DFT results

LiNbO3-type FeInO3 / r²SCAN / volume 11 Å³/atom; vs experiment: FeInO3 (P63/mmc): volume 11.67 Å³/atom (296 K, diffraction)
Ti4MoAl5 (C2/m) / r²SCAN / density 4.45 g/cm³ / cohesive energy 4.64 eV/atom / states at Fermi level 0.66 per eV per atom
La2ZnO2Cl4 (P-4m2, #115) / r²SCAN+rVV10 / density 4.61 g/cm³ / cohesive energy 5.17 eV/atom
Th2Ge (I4/mcm) / r²SCAN / density 10.62 g/cm³ / energy above competing phases -12 meV/atom / cohesive energy 5.89 eV/atom / states at Fermi level 0.60 per eV per atom
Li2FeSiO4 (P2/c, #13) / r²SCAN+U / net magnetic moment 0.0 μB/atom
Mg3Au (Pmmn) / r²SCAN / density 5.93 g/cm³ / energy above competing phases 68 meV/atom / cohesive energy 2.51 eV/atom / states at Fermi level 0.31 per eV per atom
N2S6O4 (P1, #1) / PBE+D3 / density 2.12 g/cm³
rock-salt EuTe / r²SCAN+rVV10 / net magnetic moment 3.5 μB/atom
K3Na4Fe2S6 (C2/m, #12) / r²SCAN / formation energy -1.2 eV/atom
Tl2MnCl5 (P4/mmm, #123) / r²SCAN+U+rVV10 / density 4.72 g/cm³ / energy above competing phases 65 meV/atom
LaTeCl (Pnma) / GGA-PBE / density 5.81 g/cm³ / energy above competing phases -5 meV/atom / cohesive energy 4.69 eV/atom
LiNi2Si (Fm-3m, #225) / r²SCAN / volume 10 Å³/atom
BaReN3 (Pbcm, #57) / GGA-PBE / formation energy -0.5 eV/atom
Rb2TlAlF6 (Fm-3m) / HSE / calculated band gap 6.5 eV
EuGa2H8 (I4/m, #87) / r²SCAN / formation energy -0.2 eV/atom
NaH5TeO6 (P1) / r²SCAN+rVV10 / formation energy -1.2 eV/atom
KNaS (P-62m) / r²SCAN / formation energy -1.3 eV/atom
InSe (C2/m, #12) / vdW-DF3-opt2 / density 4.82 g/cm³ / energy above competing phases 53 meV/atom; vs experiment: InSe (phase not stated): density 5.55 g/cm³
GdYI6 (R-3) / r²SCAN+rVV10 / net magnetic moment 0.9 μB/atom
Li4Co3CrO8 (R-3m, #166), element: Cr / PBEsol+U+V (U and V by linear response) / largest moment of an atom by PBEsol+U+V 2.44 μB
NaCuCo2O4 (P-3m1, #164) / r²SCANh / formation energy -1.4 eV/atom
WMoBr6 (P-62m, #189) / r²SCAN+U+rVV10 / calculated least direct gap 3.09 eV
HfNi4Be4 (P4_2/nmc, #137) / r²SCAN / volume 11 Å³/atom
antifluorite Be2C / r²SCAN+rVV10 / formation energy -0.3 eV/atom; vs experiment: formation enthalpy -117.2 kJ/mol (298 K)
Pt4Zn5Ga3 (P-43m, #215) / r²SCAN / shear modulus 10.4 GPa / Young's modulus 30.3 GPa
NiTi2N3 (P-3m1, #164) / r²SCAN+rVV10 / volume 9 Å³/atom
Zn3NiO4 (Pm-3m, #221) / GGA-PBE / formation energy -1.1 eV/atom
Mo2PdB3 (Cmcm) / r²SCAN / bulk modulus 291 GPa
NaMnF3 (P1, #1) / r²SCAN / formation energy -2.9 eV/atom
Cs3Au3Sb2 (I-43m, #217) / r²SCAN / formation energy -0.4 eV/atom
HfTiS6 (Pm, #6) / HSE06+D3 / volume 18 Å³/atom
RbGeCl3 (R3c) / rev-vdW-DF2 / net magnetic moment 0.0 μB/atom